Compound & Symmetry & Case & Theory & Remark & Result & experiment \\
\hline
tetragonal O4 Sb1 V1 & I4$_1$md & neutral vanadium vacancy (Vac$_\text{V}$), supercell of 24 atoms & sX-LDA & doubtful & theoretical width of the largest electronic gap close to E$_F$ 2.257 eV & - \\
tetragonal Ba2 La1 Nb1 O6 & I4/m & neutral La vacancy (VLa), supercell of 40 atoms & DD-RSH-CAM & doubtful & theoretical width of the largest electronic gap close to E$_F$ 2.001 eV & - \\
cubic Ba1 La2 O4 & Fd$\bar{3}$m & substitutional Nd impurity at the La site (NdLa), 1 out of 8 & HISS & doubtful & theoretical width of the largest electronic gap close to E$_F$ 5.245 eV & - \\
lanthanum zirconium oxide pyrochlore & - & substitutional Sn impurity at the Zr site (SnZr), 1 out of 8 & HSE06 & - & theoretical width of the largest electronic gap close to E$_F$ 5.717 eV; theoretical HOMO-LUMO energy gap ΔE$_{HL}$ 5.717 eV & - \\
triclinic P10 Si7 Sr1 & P1 & substitutional Te impurity at the P site (TeP) (site 10 of 10), doped with 2.5% tellurium & r2SCAN & - & theoretical width of the largest electronic gap close to E$_F$ 0.959 eV; theoretical HOMO-LUMO energy gap ΔE$_{HL}$ 0.000 eV & - \\
monoclinic Mg1 O10 P2 V2 & C2/m & neutral P self-interstitial (P$_\text{i}$), supercell of 30 atoms & r2SCAN0 & doubtful & theoretical width of the largest electronic gap close to E$_F$ 1.845 eV & - \\
monoclinic Ag1 O4 Sr1 V1 & P2$_1$/m & neutral Ag vacancy (Vac$_\text{Ag}$), supercell of 28 atoms & DSH & - & theoretical width of the largest electronic gap close to E$_F$ 3.978 eV; theoretical HOMO-LUMO energy gap ΔE$_{HL}$ 0.474 eV; total magnetization of the cell 1 μ_B; largest local spin magnetic moment μ$_{spin}$ 0.241 μ_B & - \\
orthorhombic Cu1 S3 Sn1 Y1 & Ama2 & substitutional Mg impurity at the Cu site (MgCu), 1 out of 6 & HSE06 & - & theoretical width of the largest electronic gap close to E$_F$ 2.100 eV; theoretical HOMO-LUMO energy gap ΔE$_{HL}$ 0.000 eV & - \\
monoclinic Ga3 In3 P1 Sb5 & Cm & substitutional Hg impurity at the In site (HgIn) (next to 1 P and 3 Sb), 1 out of 9 & HSE06 & - & theoretical width of the largest electronic gap close to E$_F$ 0.206 eV; theoretical HOMO-LUMO energy gap ΔE$_{HL}$ 0.000 eV & - \\
ilmenite nickel titanium trioxide & R$\bar{3}$ & substitutional As impurity at the Ni site (AsNi), 1 out of 8 & HSE06 & not the ground state; doubtful: the run may have ended in a false, metastable or unconverged electronic or spin state & theoretical width of the largest electronic gap close to E$_F$ 2.950 eV; theoretical HOMO-LUMO energy gap ΔE$_{HL}$ 0.000 eV & - \\
tetragonal Al2 As3 In2 P1 & P$\bar{4}$m2 & - & HISS & - & theoretical width of the largest electronic gap close to E$_F$ 2.145 eV; theoretical HOMO-LUMO energy gap ΔE$_{HL}$ 2.145 eV & - \\
CaOBr & - & Te substituting for Br in a sheet, 1 in 8 & HISS & - & theoretical width of the largest electronic gap close to E$_F$ 1.619 eV; theoretical HOMO-LUMO energy gap ΔE$_{HL}$ 1.241 eV; total magnetization of the cell 1 μ_B; largest local spin magnetic moment μ$_{spin}$ 0.655 μ_B & - \\
wolframite-type scandium orthoniobate & P2/c & substitutional In impurity at the Nb site (InNb), 1 out of 4 & r2SCAN+rVV10 & - & theoretical width of the largest electronic gap close to E$_F$ 3.151 eV; theoretical HOMO-LUMO energy gap ΔE$_{HL}$ 0.219 eV & undoped ScNbO4 (monoclinic wolframite-type, P2/c): band gap = 4.8 eV (powder, UV-vis diffuse reflectance) \\
α-stannous sulfide & - & - & PBE0 & - & theoretical width of the largest electronic gap close to E$_F$ 2.052 eV; theoretical HOMO-LUMO energy gap ΔE$_{HL}$ 2.052 eV & band gap = 1.1 eV \\
triclinic Nb3 Ni5 Sb5 & P1 & substitutional Ti impurity at the Nb site (TiNb) (site 1 of 2), 1 out of 6 & HSE06 & - & theoretical width of the largest electronic gap close to E$_F$ 0.615 eV; theoretical HOMO-LUMO energy gap ΔE$_{HL}$ 0.000 eV & - \\
HgCN2 & P21/c & - & mTASK & - & theoretical width of the largest electronic gap close to E$_F$ 2.884 eV; theoretical HOMO-LUMO energy gap ΔE$_{HL}$ 2.884 eV & - \\
Ga3AlP2As2 & Fmm2 & - & HSE06 & - & theoretical width of the largest electronic gap close to E$_F$ 1.905 eV; theoretical HOMO-LUMO energy gap ΔE$_{HL}$ 1.905 eV & - \\
Na3GaI4 & I4/mmm & Sn substituting for Ga, 1 in 4 & HSE06 & doubtful: a missing or small moment may come from starting with too little spin, or none & theoretical width of the largest electronic gap close to E$_F$ 2.153 eV; total magnetization of the cell 0.000 μ_B; largest local spin magnetic moment μ$_{spin}$ 0.000 μ_B & - \\
tetragonal Cr1 Ga3 & P4$_2$/mnm & - & SCAN+rVV10 & - & theoretical width of the largest electronic gap close to E$_F$ 0.223 eV; theoretical HOMO-LUMO energy gap ΔE$_{HL}$ 0.223 eV & - \\
Mg2HgZnTe4 & P3m1 & neutral Zn vacancy, 32-atom cell & DD-RSH-CAM & - & theoretical width of the largest electronic gap close to E$_F$ 0.997 eV; theoretical HOMO-LUMO energy gap ΔE$_{HL}$ 0.190 eV; total magnetization of the cell 2 μ_B; largest local spin magnetic moment μ$_{spin}$ 0.427 μ_B & - \\
tetragonal Ba4 Hf3 S10 & I4/mmm & substitutional Bi impurity at the Hf site (BiHf) (site 2 of 2), 1 out of 6 & mBEEF & doubtful: the moment doesn't fit the electron count, so bands are partly filled on this k-mesh & theoretical width of the largest electronic gap close to E$_F$ 1.046 eV; theoretical HOMO-LUMO energy gap ΔE$_{HL}$ 0.000 eV & - \\
monoclinic Cu4 K2 Se9 Y4 & C2/m & neutral Cu self-interstitial (Cu$_\text{i}$), supercell of 38 atoms & PBEsol & doubtful: it relaxed to a cell whose proportions differ from the given one's by over 8% & theoretical width of the largest electronic gap close to E$_F$ 0.650 eV; theoretical HOMO-LUMO energy gap ΔE$_{HL}$ 0.000 eV & - \\
rhombohedral Cl3 Rb1 & R$\bar{3}$m & substitutional F impurity at the Cl site (FCl) (2-fold site), doped with 2.08% fluorine & r2SCAN & - & theoretical width of the largest electronic gap close to E$_F$ 1.883 eV; theoretical HOMO-LUMO energy gap ΔE$_{HL}$ 1.883 eV & - \\
cubic caesium manganese chloride (CsMnCl$_3$) & Pm$\bar{3}$m & neutral Cs vacancy (VCs), supercell of 40 atoms & MS0 & - & theoretical width of the largest electronic gap close to E$_F$ 3.552 eV; theoretical HOMO-LUMO energy gap ΔE$_{HL}$ 0.000 eV & - \\